tetragonal Cu₂NiMo [P4mm, No. 99], Pt replacing Ni (Pt_Ni), 1 out of 8
functional: r2SCAN
near-Fermi-level density of states (DOS, window half-width ≈ 0.4 eV): 0.640 states/eV per atom

yuanjiangite (SnAu), Y replacing Sn (Y_Sn), with 6.25% yttrium
functional: mBEEF
near-Fermi-level density of states (DOS, window half-width ≈ 0.4 eV): 0.345 states/eV per atom

orthorhombic Ni₈Co₄Fe₃Mn [Pmm2, No. 25]
functional: HSEsol
near-Fermi-level density of states (DOS, window half-width ≈ 0.4 eV): 0.302 states/eV per atom
spin polarisation near the Fermi level: -28.51 %
maximum local spin moment: 3.852 μ_B

tetragonal Co₂CaAs₂ [I4/mmm, No. 139]
functional: PBEsol
near-Fermi-level density of states (DOS, window half-width ≈ 0.4 eV): 0.649 states/eV per atom
spin polarisation near the Fermi level: 8.45 %
maximum local spin moment: 0.599 μ_B
experiment: ordered moment = 0.37 μB (for Co, 10 K, saturation magnetisation)

tetragonal Al₃ZnRu₂ [P4/mmm, No. 123]
functional: WC
near-Fermi-level density of states (DOS, window half-width ≈ 0.4 eV): 0.299 states/eV per atom

Ca4La [R-3m]
functional: PBEsol
near-Fermi-level density of states (DOS, window half-width ≈ 0.4 eV): 1.361 states/eV per atom

trigonal Sc₅Te₃ [P3̄1m, No. 162]
functional: optB88-vdW
near-Fermi-level density of states (DOS, window half-width ≈ 0.4 eV): 0.919 states/eV per atom

monoclinic Ga₆In₂N₇Sb [Pm, No. 6]
functional: HSE06
near-Fermi-level density of states (DOS, window half-width ≈ 0.4 eV): 0.080 states/eV per atom

tetragonal La₂CaSbN [P4/mmm, No. 123], neutral interstitial O atom (Oᵢ), 30-atom simulation cell
functional: HSEsol
near-Fermi-level density of states (DOS, window half-width ≈ 0.4 eV): 0.491 states/eV per atom

tetragonal Rh₆WMg [P4/mmm, No. 123], vanadium replacing W, 1 out of 4
functional: SOGGA
near-Fermi-level density of states (DOS, window half-width ≈ 0.4 eV): 0.895 states/eV per atom

triclinic Al₉CuNiPt₄ [P1, No. 1], neutral Al monovacancy (V_Al) (site 5 of 9), 45-atom simulation cell
functional: r2SCAN
near-Fermi-level density of states (DOS, window half-width ≈ 0.4 eV): 0.453 states/eV per atom

tetragonal AuHf₄S₈ [I4̄m2, No. 119], neutral interstitial Au (Auᵢ), 26-atom simulation cell
functional: OFR2
near-Fermi-level density of states (DOS, window half-width ≈ 0.4 eV): 0.338 states/eV per atom

monoclinic TiZrN [C2/m, No. 12]
functional: HSE03
near-Fermi-level density of states (DOS, window half-width ≈ 0.4 eV): 0.556 states/eV per atom

Mg3Au2Zn2 [Cmmm], neutral Au vacancy, 28-atom cell
functional: HSE06
near-Fermi-level density of states (DOS, window half-width ≈ 0.4 eV): 0.248 states/eV per atom

monoclinic Mo₅VTa₆C₂N₆ [Cm, No. 8], distant dopant pair
functional: optB88-vdW
near-Fermi-level density of states (DOS, window half-width ≈ 0.4 eV): 0.445 states/eV per atom

Co2FeAl [Fm-3m]
functional: v2-sregTM
near-Fermi-level density of states (DOS, window half-width ≈ 0.4 eV): 0.272 states/eV per atom
spin polarisation near the Fermi level: 50.71 %
maximum local spin moment: 2.748 μ_B
experiment: CoFe0.5Al0.5 (Pm-3m): ordered moment = 2.68 μB (film, 10 nm, for Fe, 300 K, XMCD sum rules)